sulvanite Cu3NbS4 by r²SCAN -> mass density 4.14 g/cm³, E_compound − E_competing phases -59 meV/atom
Ca2Co3O8 [P-1] by r²SCAN+U (remark: the magnetic order is undecided) -> magnetic moment 0.08 μ_B/atom
TiSn2O6 [P-421m] by r²SCAN -> Λ at κ_cum/κL = 0.5 (r2SCAN phonon BTE, 300 K) 29.8 nm, isotopically pure average lattice thermal conductivity at 300 K (r2SCAN, BTE) 7.16 W m⁻¹ K⁻¹, fractional four-phonon contribution to the inverse lifetime of heat-carrying phonons at 300 K from Boltzmann transport theory at the r2SCAN level 14.3 %
beta-CdP2 [P43212] by Boltzmann equation in r²SCAN+rVV10 -> off-diagonal share of the lattice thermal conductivity at 300 K from r2SCAN Boltzmann transport 1.09 %, r2SCAN Boltzmann-transport lattice thermal conductivity anisotropy (highest/lowest direction) at 300 K 1.17, minimum principal component of κph(300 K) from the BTE at the r²SCAN level 7.22 W m⁻¹ K⁻¹, average relative linewidth ⟨Γ/ω⟩ at 300 K from the r2SCAN phonon Boltzmann equation 1.08 %, average lattice thermal conductivity at 300 K from the Boltzmann transport equation with r2SCAN 8.03 W m⁻¹ K⁻¹; vs experiment: thermal conductivity = 15 W/(m K) (single crystal, 300 K)
N2TeTh2 [I4/mmm] by r²SCANh -> static εr 31.4
AgCuZnSnTe4 [I-4] by Boltzmann equation in r²SCAN+rVV10 -> off-diagonal share of the lattice thermal conductivity at 300 K from r2SCAN Boltzmann transport 2.42 %, mean relative phonon linewidth at 300 K (dispersion-corrected r2SCAN) 2.0 %
BeGe2Y3(001) surface [Pnma] by r²SCAN+rVV10 -> specific surface energy 1.38 J m⁻²
SeTeZn2 [R3m] by a fit to the RPA's screening (on r²SCAN's bands) -> range-separation parameter 1.20 Å⁻¹